Ag5Cu4(010) (Fmm2, orthorhombic), film thickness 11.8 Å
functional: DFT (LDA)
work function: 4.49 eV

TiRh4Al5 (P4/mmm, tetragonal)
functional: DFT-PBEsol
bulk modulus: 181 GPa

Ca3Bi2Sb (P-31m, trigonal), neutral native antimony interstitial, 36-atom cell, chemical potentials of the pure elements
functional: hybrid DFT (HSE06)
remark: doubtful: it includes the strain energy of another functional's geometry
formation energy: 0.97 eV

Sc8FeCu2(110) (C2/m, monoclinic), film thickness 8.9 Å
functional: DFT (r2SCAN)
mean distance to the nearest neighbour: 2.545 Å
distance between the film's outermost nuclei: 8.345 Å
shortest distance between two atoms: 2.310 Å

Au6Ag (P4/mmm, tetragonal), nickel dopant on a silver site, 1-in-4 replacement
functional: DFT (r2SCAN)
substitution energy: 0.61 eV

Sc8Ag4Zn3Cd (Fmm2, orthorhombic)
functional: PET-OMat-S (machine-learned potential)
shear modulus (Hill average): 33.08 GPa
Young's modulus (Hill average): 86.47 GPa
highest zone-centre vibration of the computed cell: 227.5 cm⁻¹
energy of mixing from Sc2AgZn and Sc2AgCd in the Pmma structure: 6.347 meV/atom
Poisson's ratio (Hill average): 0.307
longitudinal speed of sound in a polycrystal: 4.565 km/s

CuNbO3 (P-1, triclinic)
functional: DFT (r2SCAN)
lattice constant a: 5.217 Å
lattice constant b: 5.280 Å
lattice constant c: 5.480 Å
density: 5.443 g/cm³
mean distance to the nearest neighbour: 1.909 Å
shortest distance between two atoms: 1.884 Å

TmAu2 (I4/mmm, tetragonal)
functional: DFT-PBEsol
lattice constant a: 3.665 Å
lattice constant c: 8.976 Å
density: 15.50 g/cm³
mean distance to the nearest neighbour: 2.991 Å
shortest distance between two atoms: 2.991 Å
lab value: a = 3.644, c = 8.896 Å (diffraction)